First-principles data

Crystal & Space group & System & Method & Calculated band gap [eV] & experiment \\
\hline
ZnHg$_{2}$CdS$_{4}$ & No. 8 & -1% axial strain in the [100] direction & evGW@r2SCAN & 1.4 & - \\
Al$_{4}$CuPt & No. 166 & - & DFT (r2SCAN) & 0.0 & - \\
cubic dirubidium telluride & - & - & mBEEF & 2.5 & Rb2Te (phase not stated): band gap = 3.3 eV \\
CaAgCuSi2 & I-4m2 & at 3 GPa & r2SCAN-L & 0.0 & - \\
AgCuZr & No. 107 & - & hybrid DFT (HSE06) & 0.0 & - \\
Co$_{2}$CdP$_{2}$ & No. 139 & under biaxial strain of +1.5% in the (100) plane, other dimensions fixed & r2SCAN+SOC & 0.0 & - \\
SnPb$_{3}$SeTe$_{3}$ & No. 123 & - & HISS+SOC & 0.4 & - \\
Sc$_{3}$Se$_{2}$S & No. 71 & +2% axial strain in the [001] direction & hybrid DFT (HSE06) & 0.0 & - \\
W$_{5}$Mo$_{4}$ & No. 164 & shear strain of +1.5% between the [1$\bar{1}$00] and [0001] directions & HISS+SOC & 0.0 & - \\
Föppl-structure dilithium peroxide & - & ε$_{biax}$ = +1.6% in the (10$\bar{1}$0) plane & TASK & 3.3 & unstrained LiO (P63/mmc): optical gap = 3.0 eV (powder, 295 K, UV/Vis diffuse reflectance) \\
yttrium orthoniobate & No. 13 & +1.2% axial strain in the [100] direction & hybrid DFT (HSE06) & 5.0 & unstrained YNbO4 (monoclinic fergusonite, C2/c): band gap = 4.55 eV (powder, UV-vis diffuse reflectance) \\
CdAuCuGeTe$_{4}$ & No. 82 & at the lattice parameters of CuAuCdSiTe$_{4}$ & optB88-vdW & 0.0 & - \\